According to TM, Ta₂CrFe (Fm-3m) ((001) plane strained biaxially by +2%) has an average volume per atom of 15 Å³/atom.
According to HISS, Ga₂Al₂AsP₂Sb (Cmm2) has an average volume per atom of 23 Å³/atom.
According to HSE12s, HfZrTi₄ (Immm) has an average volume per atom of 19 Å³/atom.
At the PET-OMat-S (machine-learned potential) level, ordered Ta₀.₂₅Nb₀.₇₅Cr₂ (P-4m2) shows an average volume per atom of 14 Å³/atom.
According to DFT-r2SCAN, Ta2NiAl3 (P63/mmc) has an average volume per atom of 15 Å³/atom.
According to rMS-RPBEl, KInW₂O₈ (P-3m1) has an average volume per atom of 20 Å³/atom. In experiments on KInW2O8 (P-3c1), the volume is 17.56 Å³/atom (diffraction).
According to DFT-PBEsol, PbCd5Te5S (R3) has an average volume per atom of 34 Å³/atom.
According to r2SCAN+D3(BJ), Hf₂PtSe₃Te₃ (Cm) (-2% axial strain in the [010] direction) has an average volume per atom of 27 Å³/atom.